Simulation summary

When cubic Ta3Ni in Pm-3m, No. 221 is calculated with LDA, the calculated E_gap is 0.00 eV.
When BaMg2P2 in P-3m1 is calculated with PBE0@PBE, the calculated E_gap is 2.45 eV.
When tetragonal B2AsBi in P-4m2, No. 115 (on the lattice of B2AsSb) is calculated with GGA-PBE, the calculated E_gap is 0.33 eV.
When tetragonal Hf2TiNbN4 in I-4m2, No. 119 is calculated with GGA-PBE, the calculated E_gap is 0.00 eV.
When ZnS0.5Te0.5 (alloy) at ambient pressure is measured, the band gap is 2.36 eV. When trigonal ordered ZnS0.5Te0.5 in P3m1, No. 156 (at 2 GPa) is calculated with WC, the calculated E_gap is 0.24 eV.
When ZnO (wurtzite, P63mc) at ambient pressure is measured, the band gap is 3.37 eV (bulk). When ZnO (at 8 GPa) is calculated with HSE06@PBE, the calculated E_gap is 2.69 eV.
In the lab, HfZn2 (Fd-3m) shows a band gap of 0 eV (cubic Laves, MgCu2 type, a metal, no gap). When cubic Laves phase HfZn2 is calculated with GGA-PBEsol, the calculated E_gap is 0.00 eV.
We ran HSE06@PBE on alpha-LiAlO2 and found that its calculated E_gap is 8.31 eV.
Experiment gives NaI (Fm-3m) a band gap of 5.8 eV. When cubic NaI in Fm-3m, No. 225 is calculated with PBE0@PBE, the calculated E_gap is 5.41 eV.
We ran PBE0@PBE on rhombohedral CdGeN2 in R-3m, No. 166 and found that its calculated E_gap is 1.88 eV.
Experiment gives Ti (P63/mmc) at ambient pressure a band gap of 0 eV (a metal, no gap). When omega-phase Ti (at 12 GPa) is calculated with LAK, the calculated E_gap is 0.00 eV.
When PtBi (P63/mmc) is measured, the band gap is 0 eV (B8_1, a metal, no gap). When NiAs-type PtBi in P63/mmc, No. 194 is calculated with LDA, the calculated E_gap is 0.00 eV.
When cubic double perovskite Ba2ZnWO6 (at 2 GPa) is calculated with HSE06@PBE, the calculated E_gap is 4.89 eV.
We ran HSE06@PBE on antifluorite Li2S (-1.5% biaxial strain in the (110) plane) and found that its calculated E_gap is 4.24 eV.
As measured, SnS2 (P-3m1) has a band gap of 2.34 eV (indirect absorption edge at 5-300 K). When 2H-SnS2 in P-3m1, No. 164 is calculated with GW (G0W0 from PBE), the calculated E_gap is 1.96 eV.
When rhombohedral WRuN in R3m, No. 160 is calculated with WC, the calculated E_gap is 0.00 eV.
We ran GW (G0W0 from PBE) on Na2O in Fm-3m and found that its calculated E_gap is 3.70 eV.
We ran GGA-PBEsol on trigonal YScAlN3 in P3m1, No. 156 (-1% biaxial strain in the (0001) plane) and found that its calculated E_gap is 0.22 eV.
Experimentally, Si0.5Ge0.5 (alloy, amorphous) has an optical gap of 1.45 eV (film, hydrogenated a-Si,Ge:H, about 50 at.% Ge, glow discharge, Tauc plot). We ran GGA-PBEsol on trigonal ordered Si0.5Ge0.5 in P-3m1, No. 164 (+1% biaxial strain in the (0001) plane) and found that its calculated E_gap is 0.00 eV.
Measurements on CdGa2S4 (I-4) find a band gap of 3.44 eV (single crystal, photoelectric measurements). We ran HSE03 on cadmium thiogallate (CdGa2S4) and found that its calculated E_gap is 3.18 eV.
In the lab, ZnTe0.5Se0.5 (alloy, F-43m) shows a band gap of 2.12 eV. When tetragonal ordered ZnTe0.5Se0.5 in P-4m2, No. 115 is calculated with PBE0@PBE, the calculated E_gap is 2.57 eV.
We ran HSE06@PBE on cubic perovskite CsCdF3 in Pm-3m, No. 221 and found that its calculated E_gap is 5.28 eV.
Experimentally, Sc (P63/mmc) has a band gap of 0 eV (a metal, no gap). When alpha-Sc is calculated with optB88-vdW, the calculated E_gap is 0.00 eV.
Experimentally, YCu (Pm-3m) has a band gap of 0 eV (B2 (CsCl type), a metal, no gap). When YCu in Pm-3m is calculated with LDA, the calculated E_gap is 0.00 eV.
When rhombohedral ordered Mg0.5Zn0.5Se in R-3m, No. 166 (+1.12% shear strain between [11-20] and [0001]) is calculated with GGA-PBE, the calculated E_gap is 0.33 eV.
Measurements on CdSe (P63mc) find a band gap of 1.7 eV (300 K). When wurtzite CdSe is calculated with GGA-PBE, the calculated E_gap is 0.66 eV.
We ran GGA-PBE on hexagonal TiSe in P-6m2, No. 187 and found that its calculated E_gap is 0.00 eV.
Measurements on unstrained MgO (rocksalt, Fm-3m) find a band gap of 7.5 eV (approximate value). We ran vdW-DF on MgO (+2% biaxial strain in the (110) plane) and found that its calculated E_gap is 4.00 eV.
We ran GLLB-SC on MgAl2O4 spinel in Fd-3m and found that its calculated E_gap is 8.92 eV.
When tetragonal ordered CdS0.5Se0.5 in P-4m2, No. 115 (-2.4% biaxial strain in the (001) plane) is calculated with HSE06@PBE, the calculated E_gap is 1.59 eV.
In experiments on CaTe (Fm-3m), the optical gap is 4.1 eV. We ran LDA on B1 CaTe and found that its calculated E_gap is 1.19 eV.
We ran HSE06@PBE on tetragonal ordered CdS0.5Te0.5 in P-4m2, No. 115 (+1.5% biaxial strain in the (001) plane, other dimensions held) and found that its calculated E_gap is 1.20 eV.